Compound & Space group & Case & Method & Remark & Result & lab value \\
\hline
Fe-Ir-Rh compound FeIr₂Rh & Pmm2 & neutral iridium-site vacancy (next to 2 Fe, 6 Ir and 4 Rh), 32-atom cell, from the pure elements & r2SCAN & not the ground state; doubtful & formation energy E_f 1.80 eV & - \\
Co-Pt-Ni compound CoPt₃Ni₂ & C2/m & (100) facet, 19.4 Å film & HSE06 & - & DOS within ~0.2 eV of E_F 0.240 states/eV per atom; electron spin polarization in an energy window around E_F 5.54 %; maximum local spin moment 2.445 μ_B & - \\
trigonal potassium hexahydridosilicate & - & (112̄0) facet, 10.6 Å film & r²SCAN+D4 & - & E_vac − E_VBM 3.98 eV & - \\
MgPd2Ga & P4/mmm & neutral Ga-on-Pd antisite, 32-atom cell, from the pure elements & vdW-DF-C09 & doubtful: it includes the strain energy of another functional's geometry & formation energy E_f 1.21 eV & - \\
6R-tantalum disulfide & R3m & lead replacing tantalum (site 2 of 2), 1 in 8 & HSE03 & - & DOS within ~0.4 eV of E_F 0.344 states/eV per atom & - \\
Ni5Ge & Cmmm & (010) surface, 20.7 Å film & PBEsol & - & E_surf 2.71 J m⁻² & - \\
titanium molybdenum silicide (TiMoSi) & Pnma & vanadium replacing molybdenum, 1 in 8 & MACE-MPA-0 (machine-learned potential) & - & ΔE_sub -0.05 eV & - \\
TiHf₃S₄Se₄ & Cm & - & r²SCAN+D3(BJ) & - & E_form -1.64 eV atom⁻¹ & - \\
Ca-Pd-Ga-Al compound CaPd₄Ga₂Al & R3̄m & (101̄0) facet, 5.0 Å film & r²SCAN+D3(BJ) & doubtful & DOS within ~0.2 eV of E_F 0.370 states/eV per atom & - \\
WTaGe₂Si₂ & P4/mmm & (110) facet, 11.6 Å film & HSE12s+SOC & - & calculated E_g 0.00 eV & - \\
Ti₂NSb & P6₃/mmc & (112̄0) facet, 8.0 Å film & r2SCAN & - & DOS within ~0.2 eV of E_F 0.610 states/eV per atom & - \\
barium iron silicide (BaFeSi₃) & - & (100)-oriented film, about 8 Å thick (on the ordered crystal's own axes), with Co for the outermost Fe & r2SCAN & - & DOS within ~0.2 eV of E_F 0.676 states/eV per atom & - \\
W-Fe-Al compound WFe₂Al & P4/mmm & - & PBEsol & without LO-TO splitting & top zone-centre optical mode 368 cm⁻¹ & - \\
magnesium silver bismuth antimonide (Mg₂Ag₂BiSb) & Imma & - & HISS & doubtful: it includes the strain energy of another functional's geometry & mixing energy relative to MgAgBi and MgAgSb in the P4/nmm structure 5.984 meV per atom & - \\
In-Cu-Au-Sn compound In₂CuAu₃Sn₃ & P3m1 & neutral indium-site vacancy (4-fold site), 36-atom cell & HSE06 & - & DOS within ~0.4 eV of E_F 0.325 states/eV per atom & - \\
rock-salt lanthanum nitride & - & - & MS-B86bl & - & volume per atom 18.6 A^3/atom & volume = 18.62 Å³/atom (diffraction) \\
Ca-Pt-Zn-Ga compound Ca₂Pt₄Zn₃Ga & P4̄m2 & - & rev-vdW-DF2 & - & DOS within ~0.4 eV of E_F 0.332 states/eV per atom & - \\
Ti₈N₃O₂ & C2/m & - & MACE-MPA-0 (machine-learned potential) & - & E_form -1.70 eV atom⁻¹ & - \\
Mo₄WS₄Se₆ & Cm & - & rVV10 & - & harmonic average of the effective mass of holes over crystal directions 0.884 m0; polycrystalline shear modulus in the Voigt-Reuss-Hill approximation 32.21 GPa; E_VRH 79.88 GPa; Poisson's ratio (Voigt–Reuss–Hill average) 0.240 & - \\
rubidium potassium silver arsenide (RbKAgAs) & P2₁/m & - & vdW-DF & - & effective mass of electrons 0.30 m0 & - \\
Rb2Po3 & Cc & neutral Rb vacancy (site 1 of 2), 30-atom cell, Rb-rich & r2SCAN & - & formation energy E_f 2.76 eV & - \\
Rb6TeSe5 & P31m & - & r2SCAN & - & effective mass of electrons 0.39 m0 & - \\
TaRu2Fe & Fm-3m & (110) surface, 6.5 Å film & vdW-DF2 & - & E_surf 2.03 J m⁻² & - \\
Mo₂TaCN₂ & P6̄m2 & neutral nitrogen-site vacancy, 24-atom cell, from the pure elements & r²SCAN+SOC & doubtful: it includes the strain energy of another functional's geometry & formation energy E_f 3.65 eV & - \\